| Compound | Symmetry | System | Theory | Remark | Result | experimental value |
|---|---|---|---|---|---|---|
| O₆Si₂Sn | C222, #21 | - | DFT (PBE) | - | conduction-band effective mass 0.62 m_0 | - |
| MoO₆W | P2₁/m, #11 | - | DFT (PBE) | - | calculated Eg 0.2 eV | - |
| CoPd | R3̄m, #166 | - | DFT-LDA | not the ground state | mean density of states in a window of roughly ±0.4 eV centred on EF 1.540 states/eV per atom; highest spin moment of any atom 1.855 μ_B | Co0.5Pd0.5 (alloy, Fm-3m): ordered moment = 1.97 μB (for Co, magnetic diffuse neutron scattering) |
| Au2BiGaO4 | P-3m1 | - | vdW-DF-cx | doubtful: the gap is so narrow that the bands may be inverted | hole effective mass mh* harmonically averaged over directions 0.516 m_0 | - |
| BiIn₂LuO₆ | P3̄m1, #164 | - | DFT (PBEsol) | - | mass per unit volume 8.162 g/cm^3; average nearest-neighbour interatomic distance 2.156 Å; unit cell dimension a 3.646 Å; unit-cell parameter c 12.54 Å; average of the 6 shortest interatomic distances from the Lu site 2.294 Å | - |
| BiSe₄V | P2/m, #10 | - | DFT-LDA | - | mean density of states in a window of roughly ±0.2 eV centred on EF 0.494 states/eV per atom; highest spin moment of any atom 0.000 μ_B; spin polarization near EF 40.64 % | - |
| AuGe₂O₅Sb | P3m1, #156 | - | HSE06 hybrid DFT | - | calculated Eg 0.0 eV | - |
| AuCoSi₄ | R3̄m, #166 | (101̄0) plane strained biaxially by +1.6% | DFT (PBE) | - | ε⊥ (normal to the (101̄0) plane) -1.468 % | - |
| Nb₂O₅ | P2₁/m, #11 | - | r2SCAN meta-GGA | doubtful: it includes the strain energy of another functional's geometry | total energy with respect to the C2/c structure 64.52 meV per atom | - |
| GeO₄Si | F4̄3m, #216 | - | BLYP | - | conduction-band effective mass 0.49 m_0 | - |
| ClNPt₂ | P4̄m2, #115 | - | DFT (PBEsol) | - | E_f 0.3 eV atom⁻¹ | - |
| CuZr | Cm, #8 | - | DFT (PBE) | - | mean density of states in a window of roughly ±0.2 eV centred on EF 1.032 states/eV per atom | - |
| monoclinic CoGe | - | (001) plane strained biaxially by -1.6% | DFT (PBE) | - | calculated Eg 0.0 eV | unstrained CoGe (P213): band gap = 0 eV (metallic, no gap) |
| Ge₅N₈Si | I4̄, #82 | (001) plane strained biaxially by +2% | WC | - | conduction-band effective mass 0.25 m_0 | - |
| BiC₂Nb | P6₃mc, #186 | at 0.5 GPa | PBE+D3(BJ) | doubtful: the gap is so narrow that the bands may be inverted | hole effective mass mh* harmonically averaged over directions 0.331 m_0 | - |
| AlBi2FeO6 | R3 | on the lattice of ScBi2FeO6 | r2SCAN meta-GGA | - | net magnetic moment μ 0.5 μ_B/atom | - |